compound  symmetry  case  functional  remark  highest zone-center phonon frequency [cm⁻¹]  expt.
In<sub>3</sub>Ga<sub>2</sub>AsN<sub>6</sub>  No. 156  -  GFN1-xTB (tight binding)  without LO-TO splitting  540  -
GeSi<sub>5</sub>  No. 156  external pressure of 3 GPa  PBE  without LO-TO splitting  509  -
LiMgPtSn  No. 216  -  vdW-DF-cx  without LO-TO splitting  349  -
CoTi  No. 221  -  PBEsol  without LO-TO splitting  239  -
β-Ti3Au  Pm-3n  +1.6% biaxial strain in the (001) plane  PBEsol  without LO-TO splitting  312  -
magnesium germanium nitride  No. 160  +2% (0001) biaxial strain  PBE  without LO-TO splitting  778  -
Co<sub>2</sub>Ni<sub>3</sub>Si<sub>10</sub>  No. 71  -  SevenNet-l3i5 (machine-learned potential)  without LO-TO splitting  418  -
zinc blende indium(III) arsenide  -  (001) biaxial strain, ε<sub>∥</sub> = -4.5%, ε<sub>⊥</sub> = 0  PBEsol  without LO-TO splitting  238  unstrained InAs (zinc blende, F-43m): highest zone-centre phonon 217.3 cm⁻¹ (300 K, Raman)
Ga<sub>3</sub>AlN<sub>3</sub>P  No. 156  -  PET-MAD-S 1.6 (machine-learned potential)  without LO-TO splitting  779  -
wurtzite aluminium nitride  No. 186  (0001) biaxial strain, ε<sub>∥</sub> = +1.5%, ε<sub>⊥</sub> = 0  PBEsol  without LO-TO splitting  693  AlN (F-43m): highest zone-centre phonon 646 cm⁻¹ (film, infrared spectroscopic ellipsometry)
Sr2TiMnO6  P4/mmm  -  CHGNet 0.3.0 (machine-learned potential)  not the ground state; without LO-TO splitting  592  -
2H-copper(I) gallium oxide  -  -1% (0001) biaxial strain  PBE  without LO-TO splitting  721  unstrained CuGaO2 (rhombohedral delafossite, R-3m): highest zone-centre phonon 729 cm⁻¹ (Raman spectroscopy)
SnGe3S4  Pm  -  optB88-vdW  without LO-TO splitting  301  -
theta-CuGa<sub>2</sub>  -  -1.5% (001) biaxial strain  MACE-MPA-0 (machine-learned potential)  without LO-TO splitting  198  -
Rb<sub>5</sub>Cl<sub>4</sub>I  No. 123  at the lattice parameters of Cs<sub>5</sub>Cl<sub>4</sub>I  PET-OMAD-S (machine-learned potential)  without LO-TO splitting  138  -
Cu3Sn  P63/mmc  -1.5% uniaxial strain along [1-100]  MACE-MPA-0 (machine-learned potential)  without LO-TO splitting  193  -